First-principles data

Task: estimate the HSE06 result for rhombohedral Sn<sub>6</sub>NO [R-3].
Answer: computed band gap E<sub>g</sub> 0.00 eV

Q: What does PBEsol give for CrPt12Zn3 [P4/mmm]?
A: The average DOS within approximately ±0.4 eV of the Fermi level is 0.812 states/eV per atom, the spin polarization near the Fermi level is 16.38 % and the highest spin moment of any atom is 2.191 μ_B.

Q: What does PBEsol give for orthorhombic BiTaS<sub>4</sub> [Pnna]?
A: The median optical transition energy is 2.035 eV.

Q: What does PBEsol give for Co3CuAg4 [P4/mmm]?
A: The D<sub>calc</sub> is 10.13 g/cm³, the average nearest-neighbour interatomic distance is 2.664 Å, the cell parameter a is 2.664 Å, the cell length c is 15.52 Å and the average first-shell bond length around the Ag site is 2.739 Å.

Experimentally, C6H14O5 (C2) at ambient pressure has a volume of 7.92 Å³/atom (296 K, diffraction).
Task: estimate the rVV10 result for monoclinic C<sub>6</sub>H<sub>14</sub>O<sub>5</sub> [C2] (pressurized to 4.5 GPa).
Answer: volume per atom 6.6 Å3/atom

Q: What does GFN1-xTB (tight binding) give for tetragonal Pb<sub>3</sub>HgSe<sub>4</sub> [P4/mmm] (remark: without LO-TO splitting)?
A: The highest optical phonon frequency at Γ is 185 cm-1.

Task: estimate the HSE06 result for trigonal Cs<sub>2</sub>CeBr<sub>6</sub> [P-3m1].
Answer: volume per atom 40.0 Å3/atom

Task: estimate the LAK result for monoclinic ordered Ti<sub>2</sub>AlSn<sub>2.5</sub>Ge<sub>0.5</sub> [Cm].
Answer: average DOS within approximately ±0.4 eV of the Fermi level 0.413 states/eV per atom